First-principles data

trigonal TiSi3C4 (P3m1); GFN1-xTB (tight binding) (remark: without LO-TO splitting); highest zone-center phonon: 780 cm-1
monoclinic NbVO5 (Cm), +1.6% (001) biaxial strain, out-of-plane dimension fixed; PBEsol (remark: doubtful); electron effective mass: 1.19 m_e
tetragonal LaCo2Ge2 (I4/mmm), P = 8 GPa; AM05 (remark: doubtful: the average over energy may be far from the value at the Fermi level itself, and can even change the other way); density of states within about 0.2 eV of the Fermi level: 0.781 states/eV per atom
hexagonal ScRuGe (P-62m); LDA; computed band gap: 0.00 eV
PtAs2 (P-3m1), started as C2/m; PBE+D3(BJ); bulk modulus: 106 GPa [expt.: PtAs2 (cubic pyrite, Pa-3): bulk modulus = 224 GPa (powder, synchrotron X-ray diffraction in diamond anvil cell)]
cubic perovskite CsCdF3; PBEsol; electron effective mass: 0.40 m_e
CuPt-ordered InGaSb2 (R3m), P = 8 GPa; PBE; volume: 29.3 Å³/atom
monoclinic MgVAsO6 (Cm), P = 1.5 GPa; optB88-vdW; computed band gap: 2.11 eV
cubic Zn3AsSb (Pm-3m); SevenNet-0 (machine-learned potential); lowest optical phonon at the zone centre (negative if imaginary): -125.9 cm⁻¹
PtSeTe (P3m1); LDA; density of states within about 0.2 eV of the Fermi level: 0.352 states/eV per atom
WHfSi2 (P-6m2); r2SCAN; volume: 16.3 Å³/atom
tetragonal MgGeSi2N4 (I-4), P = 8 GPa; r2SCAN; volume: 10.9 Å³/atom
hexagonal MoReS3Se (P-6m2), ε_biax = +3% in the (0001) plane; PBE+D3(BJ); strain normal to the (0001) plane: -2.454 %
hexagonal Sc4GeAlC2 (P-6m2); PBE; density of states within about 0.2 eV of the Fermi level: 0.420 states/eV per atom
hexagonal Cs2Mn3N2Se (P6/mmm); PBE (remark: not the ground state); formation energy: 0.09 eV/atom
cubic PbHfO3 (Pm-3m), Pmmm initial structure; LDA; volume: 13.6 Å³/atom [expt.: PbHfO3 (Pbam): volume = 13.97 Å³/atom (diffraction)]